Simulation summary

- Cs2Pt3S4 [Fmmm, #69]: DFT-r2SCAN volume 27.4 Å³/atom; vs measured: volume 26.22 Å³/atom (diffraction)
- Ra2BaWO6 [R-3, #148]: DFT-HSE06 net moment 0.00 μB/atom